Compound & Symmetry & Theory & Mean atomic volume [A^3/atom] & experimental value \\
\hline
Mg$_{6}$AgZn$_{2}$ & No. 164 & r2SCAN meta-GGA & 19.1 & - \\
BiCrNbO$_{6}$ & No. 35 & r2SCAN+U & 12.2 & - \\
Mg2ZrPd & Cmcm & r2SCAN meta-GGA & 19.8 & - \\
CaNiIrGe$_{2}$ & No. 119 & r2SCAN meta-GGA & 17.2 & - \\
YPdAs$_{2}$ & No. 129 & r2SCAN meta-GGA & 19.6 & - \\
Hf$_{2}$Pd$_{9}$Bi & No. 123 & r2SCAN meta-GGA & 16.3 & - \\
LaScPd & No. 129 & r2SCAN meta-GGA & 25.2 & - \\
Sc2ZnGa9 & P4/mmm & r2SCAN meta-GGA & 16.9 & - \\
Ac$_{3}$AsS$_{5}$Cl$_{2}$ & No. 9 & r2SCAN+rVV10 & 27.1 & - \\
Nd$_{2}$NF$_{3}$ & No. 12 & r2SCAN meta-GGA & 15.6 & - \\
Ca$_{2}$YFe$_{3}$Sn$_{2}$O$_{12}$ & No. 1 & r2SCAN+U & 12.6 & - \\
NbCoIrZn & No. 216 & r2SCAN meta-GGA & 14.2 & - \\
V$_{2}$CoRh$_{5}$ & No. 55 & r2SCAN meta-GGA & 13.1 & - \\
La$_{2}$NiIn$_{10}$ & No. 139 & r2SCAN meta-GGA & 26.0 & - \\
RbLiCuBr$_{4}$ & No. 2 & r2SCAN+rVV10 & 28.9 & - \\
La2YPd2AgIn3 & Amm2 & r2SCAN meta-GGA & 23.9 & - \\
Ni15Zn4Al & P4/mmm & r2SCAN meta-GGA & 11.0 & - \\
TlMgMnCl$_{6}$ & No. 147 & r2SCAN+U+rVV10 & 25.4 & - \\
K$_{2}$NbO$_{2}$F$_{3}$ & No. 62 & r2SCAN meta-GGA & 16.1 & K2NbO2F3 (Pna21): volume 16.11 Å³/atom (293 K, diffraction) \\
Tl$_{4}$La$_{3}$InS$_{8}$ & No. 166 & r2SCAN+rVV10 & 27.7 & - \\
C$_{8}$H$_{18}$MnN$_{16}$O$_{6}$ & No. 2 & r2SCAN+rVV10 & 9.3 & - \\
α-CsB$_{5}$O$_{8}$ & - & r2SCAN meta-GGA & 12.6 & CsB5O8 (Pbca): volume 14.02 Å³/atom (diffraction) \\
Fe$_{2}$Rh$_{3}$Zn & No. 123 & r2SCAN meta-GGA & 13.4 & - \\
Mg$_{3}$MnAu$_{4}$ & No. 123 & r2SCAN meta-GGA & 17.2 & - \\